Calculated properties

| Crystal | Space group | experimental value | Method | Result |
|---|---|---|---|---|
| GeSb2Se2Te2 | #166 | - | LDA | second-order elastic constant C33 83.12 GPa; second-order elastic constant C44 54.25 GPa; ν_VRH 0.265; polycrystalline longitudinal sound velocity 3.930 km s⁻¹; transverse elastic wave velocity in the polycrystal 2.223 km s⁻¹; Debye temperature derived from elastic moduli 248.2 K |
| HfTaNbC3 | I4mm | - | GGA-PBE | second-order elastic constant C33 634.7 GPa; second-order elastic constant C44 177.7 GPa; ν_VRH 0.212; polycrystalline longitudinal sound velocity 6.947 km s⁻¹; transverse elastic wave velocity in the polycrystal 4.198 km s⁻¹; Debye temperature derived from elastic moduli 609.9 K |
| ScInO3 | #161 | - | GGA-PBEsol | second-order elastic constant C33 230.2 GPa; second-order elastic constant C44 71.50 GPa; ν_VRH 0.322; polycrystalline longitudinal sound velocity 6.886 km s⁻¹; transverse elastic wave velocity in the polycrystal 3.526 km s⁻¹; Debye temperature derived from elastic moduli 512.1 K |
| Nb2BP | P63/mmc | - | GGA-PBE | second-order elastic constant C33 392.8 GPa; second-order elastic constant C44 201.2 GPa; ν_VRH 0.226; polycrystalline longitudinal sound velocity 7.680 km s⁻¹; transverse elastic wave velocity in the polycrystal 4.571 km s⁻¹; Debye temperature derived from elastic moduli 622.9 K |
| KNaGa2Te4 | I422 | - | GGA-PBEsol | second-order elastic constant C33 65.77 GPa; second-order elastic constant C44 11.07 GPa; max. Γ phonon freq. (computed cell) 223.3 cm⁻¹; ν_VRH 0.263; polycrystalline longitudinal sound velocity 2.818 km s⁻¹; transverse elastic wave velocity in the polycrystal 1.598 km s⁻¹ |
| Ti3CN2 | #164 | - | GGA-PBE | second-order elastic constant C33 503.6 GPa; second-order elastic constant C44 198.3 GPa |
| YB2C2 | #127 | Debye temperature = 680 K (polycrystal, calorimetric, T^3 term of the heat capacity) | r²SCAN | second-order elastic constant C33 229.9 GPa; second-order elastic constant C44 91.26 GPa; ν_VRH 0.214; polycrystalline longitudinal sound velocity 9.026 km s⁻¹; transverse elastic wave velocity in the polycrystal 5.442 km s⁻¹; Debye temperature derived from elastic moduli 825.7 K |
| Cs5RbCl6 | #164 | - | GGA-PBEsol | second-order elastic constant C33 20.35 GPa; second-order elastic constant C44 11.11 GPa |
| ordered KSnAs0.5Sb0.5 | #156 | - | GGA-PBE | second-order elastic constant C33 32.41 GPa; second-order elastic constant C44 12.61 GPa; ν_VRH 0.250; polycrystalline longitudinal sound velocity 3.177 km s⁻¹; transverse elastic wave velocity in the polycrystal 1.835 km s⁻¹; Debye temperature derived from elastic moduli 184.8 K |
| Hf2TiC3 | #164 | - | GGA-PBE | second-order elastic constant C33 459.9 GPa; second-order elastic constant C44 183.9 GPa; ν_VRH 0.204; polycrystalline longitudinal sound velocity 6.778 km s⁻¹; transverse elastic wave velocity in the polycrystal 4.134 km s⁻¹; Debye temperature derived from elastic moduli 597.4 K |
| ordered Na0.5Li0.5Ta0.5Nb0.5O3 | #146 | - | GGA-PBEsol | second-order elastic constant C33 228.2 GPa; second-order elastic constant C44 63.05 GPa; max. Γ phonon freq. (computed cell) 908.4 cm⁻¹; mixing enthalpy with respect to R3 NaLiNb2O6 and R3 NaLiTa2O6 1.700 meV atom⁻¹; ν_VRH 0.250; polycrystalline longitudinal sound velocity 5.992 km s⁻¹ |
| YSi2TaO8 | #82 | - | GGA-PBEsol | second-order elastic constant C33 317.6 GPa; second-order elastic constant C44 85.79 GPa; ν_VRH 0.304; polycrystalline longitudinal sound velocity 7.661 km s⁻¹; transverse elastic wave velocity in the polycrystal 4.063 km s⁻¹; Debye temperature derived from elastic moduli 629.8 K |